Calculations on bismuth fluoride in Pm-3m, no. 221 with PBE yield a V/N of 23.6 Å^3/atom. In the lab, BiF3 (Fm-3m) shows a volume of 12.10 Å³/atom (295 K, diffraction). With PBEsol, we obtain for TiNbCN in C2/m, no. 12 a V/N of 10.2 Å^3/atom. Calculations on magnesium telluride in P6_3mc, no. 186 with PBEsol yield a V/N of 33.4 Å^3/atom. Calculations on FeNiB2 in Pmn21 with PBE yield a V/N of 7.9 Å^3/atom. Calculations on HfPtSe2Te2 in Pm, no. 6 with LDA yield a V/N of 24.0 Å^3/atom. With MACE-MPA-0 (machine-learned potential), we obtain for SrPbO3 in Cmcm a V/N of 15.0 Å^3/atom. As measured, SrPbO3 (Pnma) has a volume of 14.54 Å³/atom (diffraction). Calculations on HfSTe in P63mc with PBE+D3(BJ) yield a V/N of 25.1 Å^3/atom. With r2SCAN, we obtain for MgZn2O3 in Imm2, no. 44 a V/N of 11.8 Å^3/atom. Calculations on Ag6SbAsO8 in P23 with LDA yield a V/N of 14.1 Å^3/atom. Calculations on Ga3Sb2P in Imm2 with PBE+D3(BJ) yield a V/N of 25.6 Å^3/atom. With PBE, we obtain for LiCo6P4 in P-6m2, no. 187 a V/N of 11.2 Å^3/atom. Calculations on Sn6SiGeO16 in Immm, no. 71 with PBE yield a V/N of 11.6 Å^3/atom. With SevenNet-0 (machine-learned potential), we obtain for ZrO2 in P42/nmc a V/N of 11.8 Å^3/atom. In the lab, ZrO2 (P42/nmc) shows a volume of 11.13 Å³/atom (diffraction). Calculations on AlIn3N4 in P-43m, no. 215 with PET-OMat-S+D3(BJ) (machine-learned potential) yield a V/N of 14.2 Å^3/atom. Calculations on Fe2CoNi in I-4m2, no. 119 with MEAM (force field) yield a V/N of 11.5 Å^3/atom. Calculations on In2GaAlSb4 in Cm, no. 8 with SevenNet-l3i5+D3(BJ) (machine-learned potential) yield a V/N of 31.7 Å^3/atom. Calculations on In3AlGa2N6 in Cm, no. 8 with PBE yield a V/N of 13.6 Å^3/atom. Calculations on PtTe in R-3m, no. 166 with PBE yield a V/N of 23.7 Å^3/atom. As measured, it has a volume of 22.65 Å³/atom (diffraction). Calculations on rhombohedral bismuth with PET-OMat-S (machine-learned potential) yield a V/N of 36.7 Å^3/atom. Experiment gives it a volume of 35.38 Å³/atom (diffraction). With MACE-MPA-0 (machine-learned potential), we obtain for LiMgFe4O8 in F-43m, no. 216 (remark: not the ground state) a V/N of 11.3 Å^3/atom. With RPBE, we obtain for V2NbC3 in P-3m1, no. 164 a V/N of 9.9 Å^3/atom. With PET-MAD-S 1.6+D3(BJ) (machine-learned potential), we obtain for InAl4GaAs6 in P3m1, no. 156 a V/N of 23.4 Å^3/atom. Calculations on beta-PbO in Pbcm with revPBE+D3(BJ) yield a V/N of 19.2 Å^3/atom. Measurements on it find a volume of 19.22 Å³/atom (diffraction). Calculations on cesium strontium chloride in Cmcm, no. 63 with PET-MAD-S 1.6 (machine-learned potential) yield a V/N of 34.5 Å^3/atom.